Simulation summary

Calculations on AlB4N5 (space group I-4, tetragonal) with PBEsol yield a bulk modulus of 333 GPa. With DD-RSH-CAM+SOC, we obtain for Fr2CsK3Br6 (francium cesium potassium bromide) (space group C2/m, monoclinic) a calculated band gap of 7.07 eV. With PET-OMAD-S (machine-learned potential), we obtain for HfGeO4 (hafnium germanate) (space group Cmmm, orthorhombic) a mean atomic volume of 10.9 A^3/atom. In the lab, HfGeO4 (I41/a) shows a volume of 10.34 Å³/atom (diffraction). Calculations on CuAuSn intermetallic (space group F-43m, cubic) (cell parameters taken from CuInSn) with PBEsol yield a N(E) within ~0.2 eV of EF of 0.382 states/eV per atom and an average band velocity magnitude at EF of 11.03 10⁵ m/s. Calculations on ScSnSbTe4 (space group R3m, rhombohedral) (-1% uniaxial strain parallel to [0001]) with rVV10 yield a minimum optical phonon frequency ω_min at the Γ point (imaginary modes negative) of 32.24 1/cm. With r²SCAN+rVV10, we obtain for Nb4Ru intermetallic (space group Fmmm, orthorhombic) a N(E) within ~0.2 eV of EF of 1.049 states/eV per atom. Calculations on Sc4AsSe3 (space group Cmmm, orthorhombic) (+3% biaxial strain parallel to (001)) with r²SCAN+rVV10 yield a N(E) within ~0.2 eV of EF of 0.482 states/eV per atom, an energy difference ΔE with respect to the unstrained lattice of 17.84 meV per atom and a mean in-plane stress (negative in compression) of 4.554 GPa. With r²SCAN-L, we obtain for ZrV3C4 (space group Pm-3m) a N(E) within ~0.2 eV of EF of 0.581 states/eV per atom. Calculations on CsBaCO3F (space group P-6m2, hexagonal) with PBEsol yield a formation energy per atom of -2.48 eV atom⁻¹. Calculations on K2RbBiF6 (potassium rubidium bismuth fluoride) (space group R3, rhombohedral) with r2SCAN yield a minimum optical phonon frequency ω_min at the Γ point (imaginary modes negative) of 79.86 1/cm, a relative permittivity εr (electronic contribution, averaged over directions) of 2.111, a long-wavelength index of refraction (isotropic average) of 1.453 and a double refraction (ne − no) of -0.018. With HSE06, we obtain for NaCu2PSe4 (space group I-42m, tetragonal) a formation energy per atom of -0.47 eV atom⁻¹. With PBEsol, we obtain for Cu2Ga2SeTe3 (space group C2, monoclinic) (-3.6% biaxial strain parallel to (001), zero out-of-plane strain) a minimum optical phonon frequency ω_min at the Γ point (imaginary modes negative) of 46.94 1/cm. With PBEsol+DMFT, we obtain for LaCoH6 (lanthanum cobalt hydride) (space group R-3m, rhombohedral) (-0.5% biaxial strain parallel to (0001)) a largest long-lived d-shell local moment in the paramagnetic state of 0.000 μ_B and a max. instantaneous d moment of 1.230 μ_B. Calculations on Hg4S3Te (space group R3m, rhombohedral) with HSE06 yield a calculated band gap of 0.00 eV. With LDA, we obtain for MnGa2Se4 (manganese gallium selenide) (space group I-4, tetragonal) (-3.6% biaxial strain parallel to (001)) (remark: without LO-TO splitting) an ω_max(Γ) of 266 1/cm. As measured, unstrained MnGa2Se4 (I-4) has a highest zone-centre phonon of 255.3 cm⁻¹ (single crystal, 295 K, polarised Raman). With PET-MAD-S 1.6 (machine-learned potential), we obtain for Y3LiAl2 intermetallic (space group P4/mmm, tetragonal) a Hill shear modulus of 30.64 GPa, an E_VRH of 74.29 GPa, a C11 of 71.76 GPa, a C12 of 33.24 GPa, a C13 of 29.70 GPa and a C33 of 60.64 GPa. With GAM, we obtain for Sn3InO (tin indium oxide) (space group Pm-3m, cubic) (-1% biaxial strain parallel to (001)) a mean atomic volume of 23.9 A^3/atom. Calculations on InGaAlP2As (space group Cm, monoclinic) with sX-LDA yield a calculated band gap of 1.35 eV. With PBEsol, we obtain for Ba2CuAu intermetallic (space group P63/mmc, hexagonal) (-0.75% uniaxial strain parallel to [1-100]) (remark: without LO-TO splitting) an ω_max(Γ) of 151 1/cm. With r2SCAN, we obtain for Lu2ZnTiO6 (space group R-3) (remark: doubtful) a me* of 2.14 mₑ. With LDA, we obtain for ZrAuAl2 intermetallic (space group P4/mmm, tetragonal) a formation energy per atom of -0.64 eV atom⁻¹. Calculations on Y2In3Al3 intermetallic (space group Pmmm, orthorhombic) with r2SCAN yield a formation energy per atom of -0.45 eV atom⁻¹. With PET-OMat-S (machine-learned potential), we obtain for MgCu2PbTe4 (magnesium copper lead telluride) (space group I-42m, tetragonal) (remark: without LO-TO splitting) an ω_max(Γ) of 261 1/cm. Calculations on Ta2Si3C4Ge (space group I-4m2, tetragonal) (-1.5% biaxial strain parallel to (110)) with PET-OMat-S (machine-learned potential) (remark: without LO-TO splitting) yield an ω_max(Γ) of 736 1/cm. With PET-OMat-S (machine-learned potential), we obtain for Ti2IrRh intermetallic (space group Fm-3m, cubic) a mean atomic volume of 15.1 A^3/atom. Calculations on HRhSe2 (space group Pmn21, orthorhombic) (cell parameters taken from HRhS2) with HSE06+D3(BJ) (remark: without LO-TO splitting) yield an ω_max(Γ) of 2347 1/cm. With r2SCAN, we obtain for Ta2Tl intermetallic (space group I4/mmm, tetragonal) a N(E) within ~0.2 eV of EF of 0.643 states/eV per atom and an average band velocity magnitude at EF of 4.361 10⁵ m/s. Calculations on Zn2Sn2Bi3As (zinc tin bismuth arsenide) (space group C2, monoclinic) with WC yield a N(E) within ~0.2 eV of EF of 0.073 states/eV per atom. Calculations on AuRhS2 (gold rhodium sulfide) (space group R-3m, rhombohedral) with LDA yield a calculated band gap of 0.63 eV. Calculations on InP (indium(III) phosphide) (space group P42/mnm, tetragonal) with PBEsol (remark: without LO-TO splitting) yield an ω_max(Γ) of 341 1/cm. When InP (zinc blende (B3), F-43m) is measured, the highest zone-centre phonon is 306.9 cm⁻¹ (confocal micro-Raman). Calculations on PtInSn intermetallic (space group F-43m, cubic) with OFR2 yield a mean atomic volume of 21.8 A^3/atom. With r2SCAN, we obtain for C40 vanadium disilicide (space group P6222, hexagonal) (remark: without LO-TO splitting) an ω_max(Γ) of 428 1/cm.